rhombohedral AlC (R-3m) by r2SCAN+rVV10 => computed band gap 0.95 eV
orthorhombic GaCr (102) surface (Pnma) by DFT-r2SCAN => surface energy 1.07 J/m²
tetragonal RhMn2Ge (P4/mmm) by DFT-r2SCAN => bulk modulus 137 GPa
monoclinic KCN (C2) by DFT-r2SCAN => energy of formation -0.36 eV per atom [experiment: KCN (Fm-3m): formation enthalpy = -113 kJ/mol (298 K)]
orthorhombic V3Te2Se (Pmma) by r2SCAN+rVV10 => energy of formation -0.76 eV per atom
monoclinic FeMnO3 (Cc) by DFT-HSE06 => mean altermagnetic splitting in HSE06 0.070 eV
rhombohedral Ti4Cd2N3 (R-3m) by DFT-r2SCAN => shear modulus 101 GPa, Young's modulus 251 GPa
Fe4W2O9 (C2/c) by r2SCAN+U => volume 11.3 Å³ per atom
Fe3Si5 (I4/mcm), double counting: fixed, bands: pbesol, kelvin: 600 by PBEsol+DMFT at 600 K with a fixed double counting, paramagnetic => paramagnet's gap by DMFT 0.0 eV, mass enhancement by DMFT 1.30, electronic heat capacity coefficient γ by DMFT, per formula unit 11.2 mJ/(mol K²), paramagnet's largest lasting local moment along one axis by DMFT 0.23 μB, largest instantaneous local moment along one axis by DMFT 1.63 μB
monoclinic TiCO3 (P21) by r2SCAN+U+rVV10 => net moment 0.00 μB per atom
B20 AlPt by DFT-r2SCAN => bulk modulus 204 GPa
monoclinic Ir3ZrRhBi3O14 (20-1) surface (C2) by DFT-r2SCAN => surface energy 1.24 J/m²
BiAl2O5 (Pnma), no spin by r2SCAN+rVV10 => computed band gap 0.43 eV
trigonal AlAsO4 (P3121) by diffusion Monte Carlo on cohesion (with LDA's fixed nodes, against r2SCAN) => correction by diffusion Monte Carlo to the cohesive energy 0.08 eV per atom
orthorhombic FeSi2B12 (Pnma) by DFT-r2SCAN => energy of formation -0.01 eV per atom
Cd2SeI2 (Cmc21) by r2SCAN+D4 => volume 36.3 Å³ per atom
hexagonal Co3Fe3LiAsP3 (P-6m2), double counting: fixed, kelvin: 600 by PBEsol+DMFT at 600 K with a fixed double counting, paramagnetic => paramagnet's gap by DMFT 0.0 eV, mass enhancement by DMFT 2.00, electronic heat capacity coefficient γ by DMFT, per formula unit 51.9 mJ/(mol K²), paramagnet's largest lasting local moment along one axis by DMFT 0.90 μB, largest instantaneous local moment along one axis by DMFT 1.92 μB
hexagonal Rh4Fe3MnO12 (P-6m2) by r2SCAN+U => energy of formation -1.33 eV per atom
triclinic Zn2Se2O7 (P1) by DFT-HSE06 => computed least direct gap 5.44 eV, computed band gap with spin-orbit coupling 5.02 eV
tetragonal Pt3Sb (I4/mmm) by DFT-HSE06 => computed band gap 0.00 eV
cubic Cu4HfMg (F-43m) by DFT-r2SCAN => density 8.96 g/cm³, energy above competing phases 8 meV/atom, cohesive energy 4.09 eV/atom, states at Fermi level 0.28 per eV per atom
tetragonal NiCoPr2C2 (I41/amd) by DFT-r2SCAN => density 6.94 g/cm³, energy above competing phases 7 meV/atom, states at Fermi level 0.32 per eV per atom
monoclinic MoIn2O5 (P21/c) by DFT-HSE06 => computed least direct gap 0.97 eV, density 7.08 g/cm³
orthorhombic BeO (Pnma) by DD-r2SCANH => computed band gap 10.83 eV [experiment: BeO (wurtzite, P63mc): band gap = 10.6 eV]